r2SCAN predicts that ZrZnAl (Imma) has an atomic volume of 17.0 Å³/atom. r2SCANh predicts that Zr$_{2}$TlO$_{5}$F (Cm) has a calculated direct band gap of 3.12 eV, a theoretical density of 7.43 g cm⁻³ and a formation energy with respect to competing phases of 74 meV/atom. r2SCAN predicts that GaCo$_{4}$LiSe$_{6}$ (P6$_{3}$) has an atomic volume of 22.0 Å³/atom. r2SCAN+rVV10 gives HgCuRbS$_{2}$ (I$\bar{4}$m2) an atomic volume of 22.8 Å³/atom. r2SCAN+U predicts that MnCaSr$_{3}$O$_{5}$ (C2/m) has an E$_{f}$ of -2.81 eV atom⁻¹. r2SCAN predicts that TaVCoB5 (Cmcm) has a theoretical density of 8.62 g cm⁻³, a formation energy with respect to competing phases of 55 meV/atom, an energy of cohesion of 6.64 eV atom⁻¹ and a DOS at the Fermi level of 0.34 per eV per atom. HSEsol predicts that CdCs$_{2}$I$_{2}$Cl$_{2}$ (I4/mmm) has an atomic volume of 37.8 Å³/atom. PBE gives Au$_{7}$La$_{2}$Sb$_{3}$ (R32) an atomic volume of 23.6 Å³/atom. r2SCAN+rVV10 gives ordered Hf$_{2}$Ta$_{0.5}$Nb$_{1.5}$O$_{9}$ (P1) (non-spin-polarized) an atomic volume of 10.2 Å³/atom. r2SCAN gives RhZrMgLi (F$\bar{4}$3m) an E$_{f}$ of -0.39 eV atom⁻¹. r2SCAN predicts that SnIrMn (P4/nmm) has an E$_{f}$ of -0.27 eV atom⁻¹. r2SCAN+rVV10 gives SnCdAg$_{2}$Te$_{4}$ (I4/mmm) (non-spin-polarized) an E$_{f}$ of -0.18 eV atom⁻¹. vdW-DF-cx gives MgPdBr6 (R3) an atomic volume of 27.4 Å³/atom. r2SCAN gives Pt$_{4}$BiTe$_{3}$ (Imm2) a shear modulus μ of 18 GPa and a Young's modulus of 50 GPa. GW (G₀W₀@HSE06) gives BiCaCs (P4/nmm) (start: HSE06) a calculated energy gap of 2.16 eV. the RPA on formation and cohesion (on PBEsol's orbitals) predicts that CaPdSn (Pnma) has a cohesive energy in the random-phase approximation of 3.53 eV atom⁻¹. HSEsol predicts that CaKAs (P6$_{3}$/mmc) has an E$_{f}$ of -0.86 eV atom⁻¹. DD-r2SCANH with spin-orbit coupling predicts that SrAlF5 (P212121) has a calculated energy gap of 13.61 eV. r2SCAN gives Pd$_{7}$Mg$_{4}$As$_{6}$ (Im$\bar{3}$m) an E$_{f}$ of -0.55 eV atom⁻¹. r2SCAN gives Ga$_{3}$P$_{4}$H$_{3}$ (Cm) a theoretical density of 3.28 g cm⁻³ and an energy of cohesion of 3.17 eV atom⁻¹. HSEsol gives CdBa$_{3}$S$_{4}$ (I$\bar{4}$3m) a calculated energy gap of 3.10 eV. r2SCANh gives CaSbO$_{2}$I (Cmcm) a calculated energy gap of 3.64 eV. r2SCAN+rVV10 predicts that TiRbF5 (I4/mmm) has a theoretical density of 3.21 g cm⁻³, a formation energy with respect to competing phases of 79 meV/atom and an energy of cohesion of 5.01 eV atom⁻¹. r2SCAN+D4 gives claudetite II (As2O3) (P21/c) an atomic volume of 16.2 Å³/atom. Experiment gives it a volume of 15.30 Å³/atom (diffraction).